ZB InAs | revTPSS | bulk modulus B: 53 GPa [expt.: bulk modulus = 57.9 GPa (zincblende)]
PrRu4P12 (Im-3) | MS2 | bulk modulus B: 177 GPa [expt.: bulk modulus = 207 GPa (filled skutterudite)]
chalcopyrite ZnSnAs2 (I-42d) | r2SCAN0 | bulk modulus B: 67 GPa
DyVO4 (I41/amd) | PBE+D3 | bulk modulus B: 138 GPa [expt.: bulk modulus = 140 GPa (from the elastic constants)]
rocksalt LiH | vdW-DF-cx | bulk modulus B: 34 GPa [expt.: bulk modulus = 32.35 GPa (single crystal, 298 K, 7Li isotope, adiabatic)]
fcc Pt | vdW-DF-cx | bulk modulus B: 282 GPa [expt.: bulk modulus = 278 GPa (compressibility)]
cubic SrCl2 | revTPSS | bulk modulus B: 35 GPa [expt.: bulk modulus = 36.81 GPa (fluorite, single crystal, 298 K, adiabatic, Hill average from single-crystal elastic constants, Brillouin scattering)]
alpha-Al | PET-OMAD, Reuss's bound at 300 K, on a structure that the potential relaxed and DFT didn't | bulk modulus B: 73 GPa [expt.: bulk modulus = 70 GPa (approximate)]